Calculated properties

w-BN (space group P63mc, hexagonal) by r²SCAN -> mean atomic volume 5.9 Å3/atom; vs lab value: BN (F-43m): volume = 5.91 Å³/atom (diffraction)